r²SCAN gives Cu2InSeS2 (Cc) a volume of 20.8 Å³/atom.
In experiments on Np3Te4 (I-43d), the volume is 29.71 Å³/atom (diffraction). r2SCAN+rVV10 predicts that Np3Te4 (I-43d) has a volume of 30.1 Å³/atom.
r2SCAN+rVV10 predicts that TlCuHgS2 (P2/c) has a volume of 24.1 Å³/atom.
r²SCAN predicts that Sc2Zr3NbN6 (C2/m) has a volume of 11.6 Å³/atom.
r2SCAN+rVV10 predicts that Ba2PaBr8 (C2/m) has a volume of 40.0 Å³/atom.
r²SCAN predicts that Y6Mg23Bi (Fm-3m) has a volume of 24.8 Å³/atom.
r²SCAN gives NbV2Ru (P4/mmm) a volume of 14.3 Å³/atom.
r2SCAN+rVV10 gives Rb2Eu2SbAs (P4mm) a volume of 39.8 Å³/atom.
r2SCAN+U gives Sr2MgFeO6 (Fm-3m) a volume of 11.6 Å³/atom.
r²SCAN gives Ba2CaUO6 (P21/c) a volume of 16.4 Å³/atom.
r²SCAN gives Ba2Sr5Mg (Pbam) a volume of 54.5 Å³/atom.
r²SCAN gives LaCo4Ga (P6/mmm) a volume of 15.3 Å³/atom.
r2SCAN+U+rVV10 gives K3Ag2VCl9 (P-3m1) a volume of 25.4 Å³/atom.
r²SCAN predicts that ScAgZn4 (F-43m) has a volume of 15.8 Å³/atom.
r²SCAN predicts that Ta3Ru5 (Pbam) has a volume of 15.2 Å³/atom.
r2SCAN+rVV10 gives Ba2MnPuS5 (Cmc21) a volume of 26.0 Å³/atom.
r²SCAN predicts that Y3MgAg (Cmcm) has a volume of 27.3 Å³/atom.
r²SCAN predicts that LaNiCuAl5 (Imm2) has a volume of 17.2 Å³/atom.
r²SCAN gives Ba2Zn3Ga (Cm) a volume of 28.2 Å³/atom.
r²SCAN predicts that Fe5AlSi4 (P4/mmm) has a volume of 10.4 Å³/atom.
In experiments on AuZn3 (Pm-3n), the volume is 15.43 Å³/atom (diffraction). r²SCAN gives AuZn3 (P63/mmc) a volume of 16.1 Å³/atom.
r²SCAN gives Zr3TcZn2 (P4/mmm) a volume of 18.2 Å³/atom.
r²SCAN gives Zr3Rh4Si4 (Immm) a volume of 15.6 Å³/atom.
r²SCAN predicts that Pd2AuZn (I4/mmm) has a volume of 15.2 Å³/atom.